Calculated properties

[PBE0] FeSi-type RuSi (space group P213): calculated Eg (direct) = 1.54 eV, ρ = 8.35 g/cc, E_compound − E_competing phases = -114 meV/atom; vs experiment: band gap = 0.26 eV (electrical transport), density = 8.3 g/cm³ (cubic, T^4)
[r²SCAN+rVV10] monoclinic Cd2Sn2Sb3As (space group C2): incompressibility = 48 GPa
[derived from AMSET without the carriers' screening of phonons (r²SCAN's bands fitted to HSE06's, with spin-orbit coupling), and from the phonons' Boltzmann equation (r²SCAN+rVV10)] tetragonal NaZn2InTe4 (space group I-42m): ZT_max (p-type, T = 600 K, κph scaled from 300 K) = 0.578
[the Bethe-Salpeter equation for an X-ray absorption spectrum (on r²SCAN's bands)] Li4BeCl6 (space group Cc) (remark: at one of Cl's 6 sites): BSE absorption cross-section at the first Cl K-edge peak = 0.26 Mb
[linear response in r²SCAN] tetragonal NdNiPt2Si (space group P4mm): total EPC strength = 0.34
[r²SCAN] AlB2-type vanadium diboride (10-11) (space group P6/mmm): work function Φ = 4.7 eV; vs experiment: VB2 (P6/mmm): work function = 3.88 eV
[r²SCAN] tetragonal Ta3B2 (space group P4/mbm): ρ = 14.92 g/cc, E_compound − E_competing phases = -33 meV/atom, cohesive energy per atom = 7.95 eV per atom, DOS at the Fermi level = 0.24 per eV per atom; vs experiment: density = 15 g/cm³ (X-ray)
[HSE06+D3] monoclinic Ag2ZnSnTe3S (space group Cm): average volume per atom = 28 Å³ per atom